Simulation summary

Formula & Space group & Case & Theory & Remark & Calculated band gap [eV] & measured \\
\hline
Na$_3$Cu$_3$Sb$_2$Se$_2$S$_6$ & No. 1 & - & hybrid DFT (HSE06) & - & 1.36 & - \\
Co2Ni2CuRu2 & Pm & - & hybrid DFT (HSE06) & - & 0.00 & - \\
LaYMgAl & P4mm & - & r²SCAN-L & doubtful: the cell isn't fully relaxed & 0.00 & - \\
AgIn$_2$F$_7$ & No. 166 & - & hybrid DFT (HSE06) & - & 2.61 & - \\
CdZn$_3$O$_4$ & No. 166 & - & hybrid DFT (HSE06) & - & 1.90 & CdZn3O4 (alloy, P63mc): band gap = 2.46 eV (film, near-band-edge luminescence) \\
trigonal lithium metaniobate & - & - & GW (G0W0 from PBEsol) & - & 5.07 & band gap = 4.0 eV (approximate value) \\
Pb$_2$Sn$_2$S$_3$Se & No. 166 & - & hybrid DFT (HSE06) & - & 0.24 & - \\
Fe$_5$PtNi$_6$ & No. 71 & - & LDA (VWN) & - & 0.00 & - \\
elemental sulfur & No. 154 & at 1 GPa & DFT-LDA & - & 1.97 & S (Fddd) at ambient pressure: band gap = 2.65 eV (298 K) \\
HfWTi$_2$Si$_4$ & No. 25 & - & TPSS & - & 0.00 & - \\
NbMo2Pt2Ga6 & Cm & - & hybrid DFT (HSE06) & - & 0.00 & - \\
SrGe$_2$P$_2$ & No. 166 & uniaxial strain ∥ [0001]: +1.5% & DFT-LDA & - & 0.00 & - \\
In2Al2As3Sb & R3m & on the lattice of In2Al2P3Sb & hybrid DFT (HSE06) & - & 0.50 & - \\
Ni4Au2CuAgPb8 & C2/m & - & DFT (PBEsol) & - & 0.00 & - \\
Au$_3$InBi & No. 156 & +3% (0001) biaxial strain & HSEsol & - & 0.00 & - \\
Ba4AsBr5 & No. 71 & - & SOGGA & - & 1.43 & - \\
CaTcF6 & R-3 & - & WC & - & 0.00 & - \\
Cs$_2$KMoBr$_6$ & No. 225 & - & hybrid DFT (HSE06) & - & 3.39 & - \\
K$_2$BaIrO$_4$ & No. 119 & -1% (001) biaxial strain & optB88-vdW & - & 0.29 & - \\
silicon(IV) selenide & No. 14 & - & evGW0@r²SCAN & - & 4.02 & SiSe2 (phase not stated): band gap = 2.4 eV \\
VRu$_3$ & No. 194 & - & WC & - & 0.00 & - \\
HfZrMo$_4$O$_{16}$ & No. 6 & +1.6% (001) biaxial strain & CAM-B3LYP & - & 8.04 & - \\
TaMoSi$_2$C$_4$ & No. 156 & P3m1 ordering, 20% unlike pairs & N12-SX & - & 0.00 & - \\
Sc$_2$Rh$_4$ZnIn & No. 166 & - & hybrid DFT (HSE06) & - & 0.00 & - \\